Simulation summary

orthorhombic Ti2CSi (Pmmn)
functional: LDA
mean density of states in a window of roughly ±0.2 eV centred on E_F: 0.406 states/eV per atom

tetragonal Mo5Si3 (I4/mcm), +0.5% biaxial strain in the (001) plane
functional: MACE-MPA-0 (machine-learned potential)
mean atomic volume: 14.3 Å^3/atom
measured: unstrained Mo5Si3 (I4/mcm): volume 14.17 Å³/atom (diffraction)

ScVB4 (Pmmm)
functional: PW91
remark: doubtful: it includes the strain energy of another functional's geometry
ΔE_f: -0.81 eV/atom

orthorhombic LiFeNbO4 (Imma), +1.2% uniaxial strain along [100]
functional: LDA
largest local spin magnetic moment μ_spin: 3.345 μB
E_strained − E_unstrained: 0.442 meV atom⁻¹
uniaxial tensile stress (negative in compression): 1.195 GPa

CsCl-type RuAl, -1.2% biaxial strain in the (001) plane
functional: PBE
remark: without LO-TO splitting
highest-frequency Γ mode without LO–TO splitting: 317 1/cm

tetragonal Cs2CuInBr6 (I4/mmm), +1.5% biaxial strain in the (110) plane
functional: PBE
directional harmonic mean hole mass ⟨1/m_h*⟩⁻¹: 0.981 mₑ
E_strained − E_unstrained: 1.147 meV atom⁻¹
average in-plane stress (σ_xx + σ_yy)/2 (tensile > 0): 0.387 GPa

orthorhombic Ga2Al2SbAs3 (Amm2), +0.75% uniaxial strain along [010]
functional: PBEsol
unit cell dimension a: 4.091 Å
cell parameter along the b axis: 8.252 Å
c lattice constant: 11.53 Å
theoretical density: 4.607 g/cc
average distance from each atom to its closest neighbor: 2.484 Å
min. Sb–1NN distance: 2.586 Å

TiSi2C3 (P3m1), +1% uniaxial strain along [0001]
functional: PET-OMat-S (machine-learned potential)
E_strained − E_unstrained: 1.197 meV atom⁻¹
uniaxial tensile stress (negative in compression): 3.485 GPa

3C-SiC, +1.2% uniaxial strain along [001]
functional: PBEsol
E_strained − E_unstrained: 1.477 meV atom⁻¹
uniaxial tensile stress (negative in compression): 3.892 GPa

monoclinic HfZrRe2Si2 (Pm)
functional: PBE
mean atomic volume: 16.0 Å^3/atom

PdAu (R-3m), +3.6% biaxial strain in the (10-10) plane
functional: revPBE
mean density of states in a window of roughly ±0.2 eV centred on E_F: 0.628 states/eV per atom
mean Fermi velocity ⟨v_F⟩: 5.247 10⁵ m/s

Sc2AsPO8 (I-4m2), +3% uniaxial strain along [100]
functional: r2SCAN
remark: doubtful
average electron effective mass: 0.90 mₑ

rock salt VN
functional: GFN1-xTB (tight binding)
mean atomic volume: 8.3 Å^3/atom
measured: volume 8.79 Å³/atom (diffraction)

Sn2PbSi5 (Cmm2)
functional: PET-OMat-S (machine-learned potential)
remark: without LO-TO splitting
highest-frequency Γ mode without LO–TO splitting: 411 1/cm

orthorhombic HfGe3O8 (Immm), on the lattice of HfTi3O8
functional: MACE-MPA-0 (machine-learned potential)
lowest zone-center optical phonon frequency (negative if imaginary): 68.44 1/cm

trigonal ScGaAl2N4 (P3m1), -0.5% biaxial strain in the (0001) plane
functional: PBEsol
calculated band-gap energy: 2.85 eV